Calculated properties

## LiAuF₆ (R-3), +1.6% (0001) biaxial strain
SevenNet-0 (machine-learned potential) results
volume: 14 Å³/atom

## BaPbF₂Cl₂ (R-3m)
SevenNet-0 (machine-learned potential) results
volume: 27 Å³/atom

## AgIn (P-3m1), +2% biaxial strain in the (0001) plane
PET-OMat-S (machine-learned potential) results
volume: 22 Å³/atom

## InN
DFT (r2SCAN) results
volume: 16 Å³/atom
lab value: volume = 15.39 Å³/atom (diffraction)

## CeLiBi (F-43m)
DFT (PBE) results
volume: 27 Å³/atom

## KTaO3 (Pm-3m)
CHGNet 0.3.0 (machine-learned potential) results
volume: 13 Å³/atom
lab value: volume = 12.69 Å³/atom (298 K, diffraction)

## TlGaP₂ (R3m)
DFT (PBEsol) results
volume: 23 Å³/atom

## TaPtAl₂ (I4/mmm)
PET-OMAD-S (machine-learned potential) results
volume: 16 Å³/atom

## CSi₃O₈ (Cmmm)
DFT (PBEsol) results
volume: 7 Å³/atom

## CoHfF₆ (Fm-3m)
DFT (PBEsol) results
volume: 16 Å³/atom

## CrZrCN (P4/mmm)
PET-OMat-S (machine-learned potential) results
remark: not the ground state
volume: 11 Å³/atom

## ZrNiSi₂ (P4/mmm)
DFT (PBE) results
volume: 15 Å³/atom

## CdSnSe₂ (P4mm)
DFT-LDA results
volume: 25 Å³/atom

## Mg₇V (I4/mmm), +1.2% (110) biaxial strain
DFT (PBE) results
volume: 22 Å³/atom

## TlAu₃S₂ (C2/m)
DFT (PBE) results
volume: 27 Å³/atom

## Pd2Se3S (P21), -0.75% biaxial strain in the (001) plane
rev-vdW-DF2 results
volume: 21 Å³/atom